When ZrW (Cmmm, no. 65) is calculated with MACE-MPA-0 (machine-learned potential), the incompressibility is 192 GPa.
When rock-salt LaN (Fm-3m, no. 225) is calculated with LDA, the incompressibility is 137 GPa. In experiments on it, the bulk modulus is 135.5 GPa (powder, high-pressure XRD).
When alpha-GeTe (R3m, no. 160) is calculated with PBEsol, the incompressibility is 45 GPa. Experiment gives it a bulk modulus of 49.9 GPa.
When ScInN2 (R-3m, no. 166) is calculated with SevenNet-l3i5 (machine-learned potential), the incompressibility is 180 GPa.
We ran PET-OMat-S (machine-learned potential) on Pt7Cu3 (C2, no. 5) and found that its incompressibility is 211 GPa.
When zinc-blende SiGe is calculated with PBEsol, the incompressibility is 83 GPa.
We ran MACE-MPA-0 (machine-learned potential) on InGa3B4O12 (R32, no. 155) and found that its incompressibility is 169 GPa.
When GaAs (I4mm, no. 107) (at 1.5 GPa) is calculated with optB88-vdW, the incompressibility is 65 GPa. Experiment gives GaAs (F-43m) at ambient pressure a bulk modulus of 75.5 GPa (300 K, adiabatic).
We ran SevenNet-l3i5 (machine-learned potential) on TaNb3As2P2 (Pmm2, no. 25) and found that its incompressibility is 185 GPa.
When Al8Te2Se3S3 (P3m1, no. 156) is calculated with PET-MAD-S 1.6+D3(BJ) (machine-learned potential), the incompressibility is 34 GPa.
We ran PBE on CdHg4Te5 (I-4m2, no. 119) and found that its incompressibility is 34 GPa.
When Co3Ni (P2/m, no. 10) is calculated with EAM (force field), the incompressibility is 215 GPa.
We ran PET-OMat-S (machine-learned potential) on Ir2Ni6TiSi3 (Pm, no. 6) and found that its incompressibility is 208 GPa.
We ran PBE on In2AlAs2Sb (I-4m2, no. 119) and found that its incompressibility is 49 GPa.
When Al2AsBi (P3m1, no. 156) is calculated with PET-OMat-S (machine-learned potential), the incompressibility is 48 GPa.
When InAl4Sb5 (R3m) is calculated with PET-OMAD-S (machine-learned potential), the incompressibility is 49 GPa.
When Zr2SSe3 (P3m1) is calculated with PBE+D3(BJ), the incompressibility is 38 GPa.
When Se (P3121, no. 152) is calculated with PBE+D3(BJ), the incompressibility is 28 GPa. When it is measured, the bulk modulus is 8.3 GPa (298 K).
When Mg2Ge3O8 (P63mc) is calculated with rigid-ion Morse (force field), the incompressibility is 168 GPa.
When defect chalcopyrite ZnIn2Se4 is calculated with PBE, the incompressibility is 29 GPa.
We ran MACE-MPA-0 (machine-learned potential) on HfSnTe4 (I-4) and found that its incompressibility is 10 GPa.
When MgCd3Te4 (P3m1) is calculated with PBE, the incompressibility is 35 GPa.
We ran PBEsol on PbSi4C5 (I-4m2, no. 119) and found that its incompressibility is 193 GPa.
We ran LDA on Sn2Ge5C (R3m) and found that its incompressibility is 76 GPa.